Simulation summary

r2SCAN run on Mo8Re4PdSb2 (I4/mmm) finished: energy of formation = 0.08 eV/atom
r2SCAN run on Y2OsPtAl2 (Pmc21), (001) surface finished: surface energy = 1.50 J/m2
HSE06 run on Mg2SnSiN4 (I-42m) finished: calculated least direct gap = 3.18 eV
r2SCAN run on V2Ru3Te (I4/mmm) finished: shear modulus = 39 GPa, Young's modulus = 95 GPa
r2SCAN run on Cs4Bi2S (C2/m), (20-1) surface (remark: on (20−1), C next to Cs, O to Bi and Cs) finished: barrier to splitting gaseous CO2 in r2SCAN = 1 eV, barrier to splitting adsorbed CO2 in r2SCAN = 1.74 eV, transition-state energy for splitting CO2 in r2SCAN = 1.00 eV, energy of CO2's fragments side by side in r2SCAN = 0.74 eV
HSE06 run on Ba4PtO6 (R-3c) finished: calculated band gap = 3.39 eV
r2SCAN run on BaHf8C2N8 (P2/m) finished: density = 10.78 g/cm³, energy above competing phases = 0 meV/atom, cohesive energy = 7.33 eV/atom, states at Fermi level = 0.10 per eV per atom
HSE06 run on Bi2SeS2 (Pnma) finished: calculated least direct gap = 1.63 eV
r2SCAN run on V48Ga15BC15N (P1) finished: shear modulus = 97 GPa, Young's modulus = 251 GPa
r2SCAN run on Cu24Ge7Sb (Imm2) finished: shear modulus = 49 GPa, Young's modulus = 131 GPa
r2SCAN run on BaSe3 (P-421m) finished: density = 5.36 g/cm³, energy above competing phases = -20 meV/atom, cohesive energy = 3.65 eV/atom; vs measured: density = 5.52 g/cm³ (BaS3 type, X-ray powder diffraction)
r2SCAN run on TaAg55Al8 (P4/mmm) finished: bulk modulus = 107 GPa
r2SCAN run on KBa3Sr4Ir4Ta4O24 (P-42m) finished: energy of formation = -2.60 eV/atom
r2SCAN+rVV10 run on LiSbSe2 (Fd-3m), (100) surface finished: ionization energy = 4.73 eV
r2SCAN run on Bi4Ti3O12 (Pc), (311) surface finished: surface energy = 0.93 J/m2
PBEsol run on Mg2TaN3 (P21/c) finished: net moment = 0.00 μB/atom
a search for surface states (r2SCAN) run on BaMg3Ga2Ge2O10ClF (P21) finished: calculated part of the gap that surface states fill = 0.33 eV, calculated reach of filled surface states into the gap = 0.33 eV, calculated reach of empty surface states into the gap = 0.00 eV
r2SCAN run on Ta7Nb2Pb2 (I4/mmm) finished: density = 13.83 g/cm³, cohesive energy = 6.67 eV/atom, states at Fermi level = 0.961 per eV per atom
r2SCAN run on Sr5Bi3O12 (P-1) finished: shear modulus = 54 GPa, Young's modulus = 140 GPa
r2SCAN run on CaBe2Al2N4(130) slab (P4/m) finished: ionization energy = 4.28 eV
HSE06, as a correction to r2SCAN+rVV10 run on SiAsS(001) slab (Pnna), against: water finished: ionisation energy by HSE06 = 6.20 eV, electron affinity by HSE06 = 3.38 eV
optB86b-vdW run on GeTe (P-31c) finished: volume = 29.7 Å³/atom; vs measured: GeTe (Fm-3m): volume = 27.16 Å³/atom (diffraction)
r2SCAN+rVV10 run on CrB6O12 (R-3) finished: shear modulus = 29 GPa, Young's modulus = 66 GPa
r2SCAN+rVV10 run on CuHgSI (Pna21) finished: energy of formation = -0.27 eV/atom